First-principles data

As measured, unstrained SnO2 (P42/mnm) has a band gap of 3.6 eV (bulk). PBE0@PBE predicts that SnO₂ (tin(IV) oxide) (space group P6₃mc) (+1.5% biaxial strain in the (0001) plane) has a calculated smallest direct gap of 3.458 eV.

PBEsol gives Ba3In2O5Cl2 (space group I4/mmm) a shear modulus (Hill average) of 33.67 GPa, a Young's modulus (Hill average) of 87.58 GPa, an elastic constant C11 of 136.7 GPa, an elastic constant C12 of 85.28 GPa and an elastic constant C13 of 40.72 GPa.

Measurements on SiC (P63mc) find a band gap of 2.86 eV (α (mainly 6H), 298 K). mBJ gives 6H-carborundum (space group P6₃mc) (started as P63mc) a calculated band gap of 2.96 eV.

HSE06 predicts that a sheet of HfTiAs2Br2 (+4% biaxial strain in its plane) (remark: doubtful) has an ionization potential of 5.95 eV.

optB88-vdW predicts that AlBiSb₂Te₆ (space group R3m) has a volume of 33.3 Å³ per atom.

SevenNet-0 (machine-learned potential) predicts that ordered Rb₀.₅Na₀.₅HO (space group Pm) (+3% biaxial strain in the (001) plane, other dimensions held) has a lowest optical phonon at the zone centre (negative if imaginary) of 63.45 cm⁻¹.

Experiment gives SnS (Pnma) a shear modulus of 23.1 GPa (at room temperature, from the speeds of sound, on a sintered polycrystal) and a Young's modulus of 39.6 GPa (ultrasonic pulse echo). r2SCAN+SOC gives NaCl-type stannous sulfide a shear modulus (Hill average) of 33.46 GPa, a Young's modulus (Hill average) of 84.41 GPa, an elastic constant C11 of 144.2 GPa, an elastic constant C12 of 16.34 GPa and an elastic constant C44 of 21.03 GPa.

PET-MAD-S 1.6 (machine-learned potential) predicts that ordered Mg₀.₅Cd₀.₂₅Zn₀.₂₅Se (space group Pm) (-2% uniaxial strain along [100]) has a lowest optical phonon at the zone centre (negative if imaginary) of 45.00 cm⁻¹.

PBE gives TaTiSr₂Se₆ (space group P4/mmm) a spin polarisation near the Fermi level of 10.25 % and a largest spin moment on one atom of 0.141 μB.

In experiments on W (Im-3m), the volume is 15.85 Å³/atom (298 K, diffraction). PBEsol predicts that W (wolfram) (space group Fm3̄m) has a volume of 16.0 Å³ per atom.

MACE-MPA-0 (machine-learned potential) gives Ag2GaAlO4 (space group P-3m1) an elastic constant C44 of 29.23 GPa and a Poisson's ratio (Hill average) of 0.317.

SCAN predicts that hcp Mg (space group P63/mmc) (at 8 GPa) (remark: doubtful) has a mean Fermi velocity of 9.023 10⁵ m/s.

PBE+D3(BJ) predicts that AlB₃N₃P (space group Cm) (-1% uniaxial strain along [001]) has a density of states within about 0.4 eV of the Fermi level of 0.112 states/eV per atom.

r2SCAN predicts that CrMo2N3 (space group P-3m1) has a calculated band gap of 0.00 eV.

PBE predicts that a sheet of InI3 has an ionization potential of 6.43 eV.

PBE+D3(BJ) gives VTiS₄ (space group P3̄m1) (on the lattice of TiSnS4) a mean distance to the nearest neighbour of 2.441 Å and a mean distance from the V site to its 6 nearest neighbours of 2.428 Å.